DFT results

With DFT (PBE), we obtain for MgWO4 (I41/amd) a volume of 13.2 Å3/atom. When MgWO4 (P2/c) is measured, the volume is 11.00 Å³/atom (diffraction).